DFT results

- MgWN2 (P63/mmc): PET-OMat-S (machine-learned potential) volume per atom 9.9 Å^3/atom
- tetragonal barium molybdate, uniaxial strain ∥ [100]: +3%: r2SCAN (remark: doubtful) electron effective mass 2.44 m_e
- Al₄Cu₅ (I4/mmm): PBEsol E_form -0.16 eV/atom
- VPtAl (P63/mmc): LAK total magnetic moment per atom 0.78 Bohr magnetons per atom
- Al₂O₆SnZn (R3): DD-r2SCANH absorption edge at α = 10 μm⁻¹ 6.759 eV, reflectance R at λ = 589 nm 7.704 %, refractive index at 589 nm 1.768, absorption index k at 589 nm 0.000, refractive index at 193 nm 2.077, absorption index k at 193 nm 0.067
- CaMn₂NP (Cmcm): MACE-MPA-0 (machine-learned potential) Hill shear modulus 70.77 GPa, Hill Young's modulus EH 178.3 GPa, Poisson's ratio (Hill) 0.260, polycrystalline P-wave velocity 6.603 km/s, vt (polycrystal) 3.761 km/s, Debye temperature (elastic) 530.1 K
- Bi₂PZr₃ (Cmcm): PET-OMAD-S (machine-learned potential) E_form -0.76 eV/atom
- CoGeLa (P4/nmm): rVV10 theoretical E_gap 0.00 eV
- Al₄Hf₅ (P6₃/mcm): optB88-vdW (remark: doubtful: it includes the strain energy of another functional's geometry) E_form -0.39 eV/atom
- CsHMoO₉P₂ (P2₁/c): r2SCAN Debye temperature (elastic) 245.2 K
- Au₂Lu (P6/mmm), uniaxial strain ∥ [0001]: +3.6%: vdW-DF-cx volume per atom 20.5 Å^3/atom
- Al₂CoMnPt₂Ti₂ (C2): PET-OMat-S (machine-learned potential) (remark: not the ground state) Hill shear modulus 74.11 GPa, Hill Young's modulus EH 195.1 GPa, highest zone-center phonon frequency of the computed cell 378.4 cm⁻¹, configurational energy (P4̄m2 ordering taken as zero) 3.158 meV atom⁻¹, Poisson's ratio (Hill) 0.317, polycrystalline P-wave velocity 5.324 km/s
- CuTe₃TiTl (P2₁/m): PBEsol E_form -0.45 eV/atom
- Sn4S3Se (Amm2): rev-vdW-DF2 hole conductivity effective mass (directional harmonic mean) 0.113 m_e
- WPd2Ni2 (C2/m): OFR2 D(E) averaged from about 0.2 eV below to about 0.2 eV above EF 0.809 states/eV per atom
- As₂Ca₃N₂SrZn₂ (Pm): HSE06 mean distance between the strontium site and the 2 closest atoms 2.624 Å
- C12H10CuN12 (P-1), +0.75% biaxial strain in the (001) plane: r2SCAN+D3(BJ) total magnetic moment per atom 0.03 Bohr magnetons per atom
- Ge₂PtTi (Pmc2₁), uniaxial strain ∥ [010]: +3%: r2SCAN D(E) averaged from about 0.2 eV below to about 0.2 eV above EF 0.625 states/eV per atom
- BC₅Cl₂MnO₅ (Fdd2): SevenNet-0+D3(BJ) (machine-learned potential) volume per atom 17.2 Å^3/atom; vs expt.: volume 17.30 Å³/atom (173 K, diffraction)
- As₂K₂Sn (Ibam): HSE06 theoretical E_gap 1.64 eV
- Cu₂In₂SbSn (R3m), keeping the Au₂In₂SnSb lattice: PBEsol elastic stiffness c44 14.54 GPa, Poisson's ratio (Hill) 0.322, polycrystalline P-wave velocity 2.781 km/s, vt (polycrystal) 1.426 km/s, Debye temperature (elastic) 164.2 K
- K2TeBrCl5 (I4mm), +2.4% uniaxial strain along [100], other dimensions held: r2SCAN theoretical E_gap 2.56 eV
- As₃Fe₂Pt₂SbZr₄ (C2): HSE06 theoretical smallest valence-to-conduction band gap at the same k-point 1.639 eV
- Mn₄NbTi₃ (Fmmm): PBEsol calculated density 7.285 g/cm^3, average nearest-neighbor distance 2.556 Å, cell length a 5.926 Å, length of lattice vector b 8.371 Å, cell length c 16.77 Å, mean distance between the niobium site and the 8 closest atoms 2.566 Å